{"formula": "K2S3", "sg": "No. 36", "xc": "TPSS", "computed smallest direct gap [eV]": 1.607}
{"formula": "CdI2-type MgBr2", "sg": "P-3m1", "case": "+1% biaxial strain in the (0001) plane", "xc": "PBE+D3", "lowest optical phonon at the zone centre (negative if imaginary) [cm⁻¹]": 91.24, "mean electronic relative permittivity": 3.380, "long-wavelength refractive index (mean over directions)": 1.839, "birefringence (extraordinary less ordinary index)": -0.104}
{"formula": "Al2Ga2PAs3", "sg": "Pm", "xc": "PBEsol", "density [g/cm³]": 4.211, "mean distance to the nearest neighbour [Å]": 2.410, "lattice constant a [Å]": 5.608, "lattice constant b [Å]": 3.971, "lattice constant c [Å]": 7.951, "β of the conventional cell [°]": 90.03}
{"formula": "Ni3TlTe3", "sg": "No. 176", "xc": "PBEsol", "density [g/cm³]": 8.588, "mean distance to the nearest neighbour [Å]": 2.645, "lattice constant a [Å]": 9.091, "lattice constant c [Å]": 4.124, "mean distance from the Ni site to its 10 nearest neighbours [Å]": 2.573}
{"formula": "rock-salt GeS", "sg": "Fm-3m", "xc": "PBEsol", "volume [Å³ per atom]": 19.0, "experiment": "GeS (Pnma): volume = 20.48 Å³/atom (diffraction)"}
{"formula": "TaC", "sg": "No. 194", "xc": "SCAN", "volume [Å³ per atom]": 12.9, "experiment": "TaC (Fm-3m): volume = 11.04 Å³/atom (diffraction)"}
{"formula": "Ga3B3N5As", "sg": "No. 156", "case": "ε_biax = -0.75% in the (0001) plane", "xc": "rev-vdW-DF2", "computed band gap [eV]": 0.00}
{"formula": "HfTaGe2Si2", "sg": "No. 5", "xc": "PBE", "formation energy [eV per atom]": -0.38}
{"formula": "TiTaRu2", "sg": "No. 123", "xc": "PBEsol", "remark": "without LO-TO splitting", "highest zone-center phonon [cm⁻¹]": 277}
{"formula": "Ru2CoNiSi8", "sg": "P2/m", "xc": "PBE", "shortest distance from Si to its first shell of neighbours [Å]": 2.289, "longest distance from Si to its first shell of neighbours [Å]": 2.804}
{"formula": "CuAu-ordered In0.5Ga0.5P", "case": "ε_biax = -1.5% in the (001) plane", "xc": "PBE", "energy relative to the unstrained cell [meV/atom]": 3.738, "mean in-plane stress, positive in tension [GPa]": -1.660}
{"formula": "15R-ZnS", "sg": "R3m", "xc": "PBE+D3(BJ)", "remark": "doubtful: it includes the strain energy of another functional's geometry", "energy relative to the P3m1 structure [meV/atom]": 0.49}
{"formula": "spinel CdCr2Se4", "sg": "Fd-3m", "xc": "r2SCAN", "largest spin moment on one atom [μB]": 2.896}
{"formula": "Mg2ZnO3", "sg": "No. 186", "xc": "HSE06@PBE", "computed band gap [eV]": 4.03}
{"formula": "ordered PbZr0.5Hf0.5O3", "sg": "No. 25", "case": "uniaxial strain ε = -1.6% along [001]", "xc": "CHGNet 0.3.0 (machine-learned potential)", "energy relative to the unstrained cell [meV/atom]": 1.395, "uniaxial stress, positive in tension [GPa]": -1.899}
{"formula": "Fe2CoNi2", "sg": "No. 166", "xc": "PBEsol", "density of states within about 0.2 eV of the Fermi level [states/eV per atom]": 1.222, "spin polarisation near the Fermi level [%]": -48.27, "largest spin moment on one atom [μB]": 2.383}
{"formula": "YSb", "sg": "No. 225", "case": "cell parameters taken from YAs", "xc": "PBEsol", "bulk modulus [GPa]": 129, "experiment": "unstrained YSb (NaCl type, Fm-3m): bulk modulus = 66 GPa"}
{"formula": "BP", "sg": "No. 42", "xc": "GFN1-xTB (tight binding)", "volume [Å³ per atom]": 16.1, "experiment": "BP (F-43m): volume = 11.68 Å³/atom (diffraction)"}
{"formula": "Mg3NiSi2O8", "sg": "Pmc21", "xc": "rigid-ion Morse (force field)", "volume [Å³ per atom]": 10.5}
{"formula": "ordered VW0.5Mo0.5S4", "sg": "No. 25", "case": "ε_biax = +1.6% in the (010) plane", "xc": "LDA", "computed band gap [eV]": 0.00}
{"formula": "GaNbO4", "sg": "No. 65", "case": "+1.5% (001) biaxial strain, out-of-plane dimension fixed", "xc": "HSE06@PBE", "computed band gap [eV]": 3.44}
{"formula": "ordered KSn0.5Ge0.5Cl3", "sg": "No. 6", "case": "ε_biax = +1.5% in the (100) plane", "xc": "PBEsol", "remark": "doubtful", "hole mass (harmonic mean over directions) [m_e]": 0.657}
{"formula": "ordered Cd0.5Zn0.5Se", "sg": "No. 156", "xc": "HSE06@PBE", "computed smallest direct gap [eV]": 1.523, "experiment": "Cd0.5Zn0.5Se (alloy, F-43m): band gap = 2.1 eV (experimental value quoted from Adachi's 2009 compilation)"}
{"formula": "Co2Au3In3", "sg": "No. 156", "case": "uniaxial strain ε = +3% along [0001]", "xc": "LDA", "volume [Å³ per atom]": 18.9}